DFT results

ThFe₄Co [No. 187]; r²SCAN; atomic volume 15.2 Å^3/atom
CsTm₂Cu₃Se₅ [No. 63]; r2SCAN+rVV10; atomic volume 22.9 Å^3/atom; vs measured: volume 23.43 Å³/atom (diffraction)
SrY₁₅Pt₁₆P₁₆ [No. 42]; r²SCAN; atomic volume 19.2 Å^3/atom
Sc₈TcSi₇O₂₈ [No. 8]; r2SCAN0; atomic volume 11.6 Å^3/atom
K₂SnP₂ [No. 72]; r2SCAN+rVV10; atomic volume 30.9 Å^3/atom
Ti₈ON₃ [No. 12]; r2SCAN+rVV10; atomic volume 12.2 Å^3/atom
HgBe₂Se₃ [No. 43]; r2SCAN+rVV10; atomic volume 20.4 Å^3/atom
Ir4BeAl3 [P4/mmm]; r²SCAN; atomic volume 12.8 Å^3/atom
Ga₁₅PN₁₆ [No. 229]; r2SCANh; atomic volume 9.3 Å^3/atom
Nb₅Ge [No. 65]; BEEF-vdW; atomic volume 17.7 Å^3/atom
Nb₄Au [No. 69]; r²SCAN; atomic volume 17.8 Å^3/atom
BiInTe [Pnma]; r2SCAN+rVV10; atomic volume 35.0 Å^3/atom
Zn2Fe7O12 [I41/amd]; r2SCAN+U; atomic volume 10.8 Å^3/atom
ullmannite-type PdSbSe; r²SCAN; atomic volume 21.7 Å^3/atom; vs measured: volume 21.02 Å³/atom (diffraction)
Sc₃ZnO [No. 221]; r²SCAN; atomic volume 16.4 Å^3/atom
Li3Mg4Al2 [P-3m1]; r²SCAN; atomic volume 19.1 Å^3/atom
LaAlO₃ [No. 74]; r²SCAN; atomic volume 10.9 Å^3/atom; vs measured: LaAlO3 (Pm-3m): volume 11.11 Å³/atom (diffraction)
Sc17Ir6WO36 [P1]; r²SCAN; atomic volume 11.7 Å^3/atom
BeP₂ [No. 15]; r²SCAN; atomic volume 15.8 Å^3/atom
Ni₃Si₄ [No. 166]; r²SCAN; atomic volume 12.8 Å^3/atom
rock-salt LaSb [No. 225]; LDA; atomic volume 32.8 Å^3/atom; vs measured: volume 34.17 Å³/atom (diffraction)
GdFeO3-type SmTiO₃; HSE06; atomic volume 11.9 Å^3/atom
D03-ordered Fe₃Al; r²SCAN; atomic volume 12.1 Å^3/atom
cubic BaF₂ [No. 225]; HSE06; atomic volume 19.9 Å^3/atom; vs measured: volume 19.86 Å³/atom (diffraction)